Calculated properties

r2SCAN+U predicts that monoclinic Li₄Al₃Cr₃Sb₂O₁₆ [#8] has a magnetic moment per atom of 0.00 Bohr magnetons per atom.
r2SCANh gives CaHfN2 [R-3m] a magnetic moment per atom of 0.00 Bohr magnetons per atom.
DFT (r2SCAN) predicts that tetragonal Sc₂IrIn [#123] has a magnetic moment per atom of 0.00 Bohr magnetons per atom.
DFT (r2SCAN) gives BaMn2Sb2 [I4/mmm] a magnetic moment per atom of 0.00 Bohr magnetons per atom.
hybrid DFT (HSE06) predicts that sulvanite-type Cu₃TaTe₄ has a magnetic moment per atom of 0.00 Bohr magnetons per atom.
Experiment gives GdV6Sn6 (P6/mmm) a saturation moment per atom of 0.5385 μB (MgFe6Ge6-type hexagonal, single crystal, in a saturating field, 2 K, isothermal magnetisation). DFT (r2SCAN) predicts that hexagonal GdV₆Sn₆ [#191] has a magnetic moment per atom of 0.38 Bohr magnetons per atom.
r2SCAN+U gives orthorhombic Fe₂AlO₂(BO₃) [#55] (remark: the magnetic order is undecided) a magnetic moment per atom of 0.44 Bohr magnetons per atom.
DFT (r2SCAN) gives hexagonal LuPtP [#187] a magnetic moment per atom of 0.00 Bohr magnetons per atom.
DFT (r2SCAN) gives alpha-HfF₄ a magnetic moment per atom of 0.00 Bohr magnetons per atom.
DFT-PBEsol predicts that tetragonal Ba₃Mo₂O₇ [#139] has a magnetic moment per atom of 0.00 Bohr magnetons per atom.
r2SCANh gives triclinic Nb₂MoO₈ [#1] a magnetic moment per atom of 0.00 Bohr magnetons per atom.
DFT (r2SCAN) predicts that tetragonal YCo₂Si₂ [#139] has a magnetic moment per atom of 0.00 Bohr magnetons per atom.
r2SCAN+rVV10 gives tetragonal RbLiHgTe₂ [#119] a magnetic moment per atom of 0.00 Bohr magnetons per atom.
DFT (r2SCAN) gives orthorhombic ZnInAsTe [#31] a magnetic moment per atom of 0.00 Bohr magnetons per atom.
DFT (r2SCAN) gives hexagonal ZrNi₆Si₆ [#191] a magnetic moment per atom of 0.00 Bohr magnetons per atom.
r2SCANh predicts that Na2ZnGeO4 [Pc] has a magnetic moment per atom of 0.00 Bohr magnetons per atom.
DFT (r2SCAN) predicts that Al4Sb3As [I-42m] has a magnetic moment per atom of 0.00 Bohr magnetons per atom.
r2SCAN+rVV10 predicts that tetragonal Ti₄MnBi₂ [#140] has a magnetic moment per atom of 0.14 Bohr magnetons per atom.
r2SCAN+rVV10 gives orthorhombic HoGaO₃ [#62] (remark: 4f moments left out) a magnetic moment per atom of 0.00 Bohr magnetons per atom.
DFT (r2SCAN) gives rhombohedral La₂Fe₂Co₁₅ [#166] a magnetic moment per atom of 1.61 Bohr magnetons per atom.
r2SCAN+rVV10 predicts that orthorhombic Rb₂AgTaS₄ [#70] has a magnetic moment per atom of 0.00 Bohr magnetons per atom.
DFT (r2SCAN) gives tetragonal NdRh₂Pd₄InB [#99] (remark: 4f moments left out) a magnetic moment per atom of 0.00 Bohr magnetons per atom.
r2SCAN+rVV10 predicts that NaSrZn2GaSi [Fmmm] has a magnetic moment per atom of 0.00 Bohr magnetons per atom.
r2SCAN+U predicts that rhombohedral Cs₄BaV₆O₁₈ [#161] has a magnetic moment per atom of 0.00 Bohr magnetons per atom.
DFT (r2SCAN) predicts that hexagonal CaRh₆B₄ [#191] has a magnetic moment per atom of 0.00 Bohr magnetons per atom.
DFT (r2SCAN) predicts that monoclinic Na₂ZrS₃ [#12] has a magnetic moment per atom of 0.00 Bohr magnetons per atom.
DFT (r2SCAN) gives tetragonal CrNi₉Al₂ [#123] a magnetic moment per atom of 0.02 Bohr magnetons per atom.
DFT (r2SCAN) predicts that orthorhombic DyMoB₄ [#55] (remark: 4f moments left out) has a magnetic moment per atom of 0.00 Bohr magnetons per atom.
DFT (r2SCAN) gives orthorhombic LiCaN [#62] a magnetic moment per atom of 0.00 Bohr magnetons per atom.
DFT (r2SCAN) gives ScAsO4 [I41/a] a magnetic moment per atom of 0.00 Bohr magnetons per atom.
DFT (r2SCAN) predicts that Sc5SiTe4 [I4/m] (remark: the magnetic order is undecided) has a magnetic moment per atom of 0.07 Bohr magnetons per atom.
hybrid DFT (HSE06) predicts that La3NS3 [Pnma] has a magnetic moment per atom of 0.00 Bohr magnetons per atom.